Simulation summary

Calculations on Cu2ZrTeS2 in No. 12 with PET-OMAD-S (machine-learned potential) yield a bulk modulus of 51 GPa.

Calculations on Ti_Y in Y-Pt-Pd-In compound YPtPdIn in No. 186 (1 out of 8) with DFT-HSE06 yield a substitution energy of 1.94 eV.

With DFT-r2SCAN, we obtain for a neutral Pd vacancy in TiNbPdZn in P4mm (32-atom cell) a density of states within about 0.4 eV of the Fermi energy of 0.784 states/eV per atom.

With DFT-HSE06, we obtain for H_i[0] in Y-Au-Al compound YAu8Al4 in No. 12 (26-atom supercell, referenced to the pure elements) (remark: doubtful: it includes the strain energy of another functional's geometry) an E_f of 0.81 eV.

With DFT-r2SCAN, we obtain for the (110) face of Rh-Pt-Ni-Al compound RhPtNiAl3 in No. 99 (6.2 Å thick film) a calculated energy band gap of 0.00 eV.

Calculations on a neutral Mg vacancy in MgRuSi4 in Fmmm (24-atom cell, from the pure elements) with r2SCAN+rVV10 yield an E_f of 1.01 eV.

Calculations on the Ba-Au-Sn compound BaAuSn in No. 194 with MS-PBEl yield a density of states within about 0.2 eV of the Fermi energy of 0.960 states/eV per atom.

With MS0, we obtain for the (100) face of Pd-Au-Ag compound PdAu4Ag4 in No. 139 (8.6 Å thick film) (remark: doubtful) a density of states within about 0.2 eV of the Fermi energy of 0.362 states/eV per atom.

Calculations on the (110) face of ScHfN2 (scandium hafnium nitride) in No. 123 (11.2 Å thick film) with r2SCAN+D3(BJ)+SOC yield a density of states within about 0.2 eV of the Fermi energy of 0.266 states/eV per atom.

With r2SCAN+rVV10, we obtain for In_V in A15 V3Pd (1 out of 24) a density of states within about 0.4 eV of the Fermi energy of 1.138 states/eV per atom.

Calculations on Y5Ir4In in P4/mmm with DFT-HSE06 (remark: doubtful) yield a density of states within about 0.2 eV of the Fermi energy of 0.299 states/eV per atom.

Calculations on Rh2InP (rhodium indium phosphide) in No. 59 with DFT (LDA) yield a calculated energy band gap of 0.00 eV.

Calculations on Zn_Al in In3GaAl2Sb6 (indium gallium aluminum antimonide) in No. 3 (1 out of 4) with MACE-MPA-0 (machine-learned potential) yield a substitution energy of 0.17 eV.

Calculations on BiSeI(010) surface in No. 62 (4.2 Å thick film) with r2SCAN+D3(BJ) yield a calculated minimum direct energy gap of 2.409 eV. In experiments on BiSeI (Pnma), the smallest direct gap is 1.39 eV (film, room-temperature photoluminescence peak).

With DFT-r2SCAN, we obtain for the (100) surface of NiCu2Al in I4/mmm (7.0 Å film) a density of states within about 0.2 eV of the Fermi energy of 0.424 states/eV per atom.

With SevenNet-l3i5 (machine-learned potential), we obtain for Y4In2O in P21/m a cell volume per atom of 26.9 Å³ per atom.

Calculations on the (100) surface of Cs2PdH4 in P42/mnm (15.3 Å film) with WC yield a surface energy of 0.19 J m-2.

Calculations on the (10-10) face of Ca-Pt compound CaPt2 in No. 194 (13.9 Å thick film) with DFT-PBEsol yield a surface energy of 1.41 J m-2.

With PET-OMAD-S (machine-learned potential), we obtain for W3Si5Ge in No. 5 a cell volume per atom of 13.6 Å³ per atom.

Calculations on a neutral S vacancy (site 1 of 4) in Hf3PtS4Se4 in Cm (24-atom cell) with r2SCAN+D3(BJ) yield an avg. 1NN radial relaxation around the defect (+ outward, − inward) of 0.198 Å and a largest atomic shift in the host crystal of 0.451 Å.

Calculations on Sr2CN2F2(11-20) surface in No. 164 (6.0 Å thick film) with DFT-HSE06 yield an E_vac − E_VBM of 4.46 eV.

With DFT-r2SCAN, we obtain for Ag_Mg[0] in MgAgZn2Se4 (magnesium silver zinc selenide) in No. 121 (supercell size: 32 atoms) an avg. 1NN radial relaxation around the defect (+ outward, − inward) of 0.020 Å and a largest atomic shift in the host crystal of 0.071 Å.

Calculations on Mg8Ru4AlIn3 in Imm2 with DFT-r2SCAN yield a cell volume per atom of 18.8 Å³ per atom.

With PET-OMat-S (machine-learned potential), we obtain for Y4Co3NiSn2 in Cm a Voigt–Reuss–Hill shear modulus of 35.50 GPa, a VRH-averaged elastic modulus E of 92.72 GPa, a max. Γ phonon freq. (computed cell) of 240.1 cm^-1, a ΔE_mix vs. Cmmm Y2Ni2Sn and Cmmm Y2Co2Sn of 11.93 meV per atom, a Poisson's ratio (Hill) of 0.306 and a speed of sound (longitudinal, polycrystalline) of 4.329 km/s.

With DFT-HSE06, we obtain for the (100) face of Mg2LaInSi (magnesium lanthanum indium silicide) in No. 107 (8.8 Å thick film) a density of states within about 0.2 eV of the Fermi energy of 0.438 states/eV per atom.

Calculations on V_Mg[0] in a sheet of Mg2SeI2 (35-atom supercell, referenced to the pure elements) with DFT-r2SCAN yield an E_f of 5.06 eV.

With DFT-PBEsol, we obtain for Zr5Ge3O in No. 162 a density of states within about 0.4 eV of the Fermi energy of 0.434 states/eV per atom.

Calculations on a 2D sheet of InSbO3 in No. 148 (2 layers thick) with rev-vdW-DF2 yield an E_vac − E_VBM of 5.62 eV.

Calculations on ZrW2MoSe8 (zirconium tungsten molybdenum selenide) in No. 25 with DFT (LDA) (remark: doubtful: it includes the strain energy of another functional's geometry) yield a formation energy per atom of -0.71 eV per atom.

With rVV10, we obtain for Y_Sn in L12 Pt3Sn in No. 221 (1 out of 8) (remark: doubtful: it includes the strain energy of another functional's geometry) a substitution energy of -2.64 eV.

Calculations on CsHgBrI2(100) surface in No. 11 (7.8 Å thick film) with HISS yield an E_vac − E_VBM of 6.86 eV.

Calculations on a (010)-oriented film of Ba2InPbP (barium indium lead phosphide) (~10 Å thick, indexed on the ordered crystal's axes) with DFT-r2SCAN yield an E_vac − E_VBM of 3.27 eV.